First-principles data

[r2SCAN, at 300 K with vibrations] K1 Li3 O4 Pb1 (space group P1̄): equilibrium volume at 300 K (r2SCAN + phonons) = 12.60 Å³ per atom [experiment: volume = 12.34 Å³/atom (diffraction)]